| compound | space group | case | functional | remark | result | experimental value |
|---|---|---|---|---|---|---|
| LiScCl₄ | P2/m | - | optB88-vdW | - | lowest optical phonon at the zone centre (negative if imaginary) 93.67 cm⁻¹ | - |
| Al7PAs6 | R3m | - | DFT (PBEsol) | - | elastic constant C13 39.07 GPa; elastic constant C33 144.3 GPa; elastic constant C44 35.61 GPa; Poisson's ratio (Hill average) 0.269; Vickers hardness (empirical estimate) 6.103 GPa; longitudinal speed of sound in a polycrystal 6.022 km/s | - |
| La₄NiPt₃Si₄ | C2 | pressure: 1.5 GPa | DFT (PBEsol) | - | volume 20.9 Å³/atom | - |
| AuO₂F₆ | P-1 | pressure: 4 GPa | HSE06+D3(BJ) | without LO-TO splitting | highest zone-center phonon frequency 2020 cm-1 | - |
| HfV₂Al₄ | I4/mmm | cell parameters taken from HfV₂Ga₄ | DFT (r2SCAN) | - | density of states within about 0.2 eV of the Fermi level 0.421 states/eV per atom | - |
| MgCu₂HfTe₄ | I-42m | -3% (001) biaxial strain | DFT (PBEsol) | - | energy relative to the unstrained cell 8.319 meV/atom; mean in-plane stress, positive in tension -1.544 GPa | - |
| Ba₁₀CaLa | I4/mmm | +2% biaxial strain in (100), no Poisson relaxation | MACE-MPA-0 (machine-learned potential) | without LO-TO splitting | highest zone-center phonon frequency 106 cm-1 | - |
| beta-CuI | P-3m1 | - | HSE06+D3 | without LO-TO splitting | highest zone-center phonon frequency 153 cm-1 | CuI (zinc blende (gamma), F-43m): highest zone-centre phonon 133.3 cm⁻¹ (single crystal, 10 K, first-order Raman scattering) |